tetragonal Ti₂CN(110) surface (space group P4/mmm, #123), 8.5 Å film by r²SCAN (remark: doubtful: it includes the strain energy of another functional's geometry) -> surface energy 1.53 J/m2
rhombohedral Li₂CuAlAs₂(112̄0) surface (space group R3m, #160), 8.3 Å film by GGA-PBE -> ionization potential 3.78 eV
spinel CdIn₂O₄ (space group Fd3̄m, #227) by GGA-PBE -> lattice constant a 9.316 Å [experiment: a = 9.115 Å (spinel)]
PtNiGeSi (space group Pmc21), (010) surface, 18.0 Å film by GGA-PBE -> density of states within about 0.2 eV of the Fermi level 0.410 states/eV per atom
rhombohedral GeSi₉ (space group R3m, #160) by r²SCAN -> calculated widest gap near the Fermi level 0.723 eV, calculated gap between filled and empty levels 0.723 eV
hexagonal ScTe (space group P6₃/mmc, #194), substitutional chlorine on the tellurium site (Cl_Te) (site 1 of 2), 25% Cl by revPBE -> density of states within about 0.4 eV of the Fermi level 0.845 states/eV per atom
beta-Sn (space group I4₁/amd, #141) by GFN1-xTB (tight binding) -> volume 22.2 Å³/atom [experiment: volume = 27.05 Å³/atom (diffraction)]
fluorite-type LuH₂ (space group Fm3̄m, #225), substitutional nitrogen on the hydrogen site (N_H), 1 in 16 by r²SCAN (remark: doubtful) -> density of states within about 0.4 eV of the Fermi level 0.155 states/eV per atom
orthorhombic Hg₂ZnSeTe₂ (space group Imm2, #44), neutral selenium-on-mercury antisite (Se_Hg) (next to 4 Te), 30-atom cell, from the pure elements by GGA-PBE (remark: doubtful: it includes the strain energy of another functional's geometry) -> formation energy 1.67 eV
Sb2Te3 (space group Pnma), sheet, 2 layers by PBE+D3(BJ) -> cleavage energy 0.55 J/m2
hexagonal TaNbN₂ (space group P6̄m2, #187), neutral boron in an interstitial position (Bᵢ), 36-atom cell by vdW-DF2 (remark: doubtful) -> density of states within about 0.4 eV of the Fermi level 0.196 states/eV per atom
Na3Ag2Cl5 (space group Immm) by GGA-PBEsol -> calculated widest gap near the Fermi level 1.810 eV, calculated gap between filled and empty levels 1.810 eV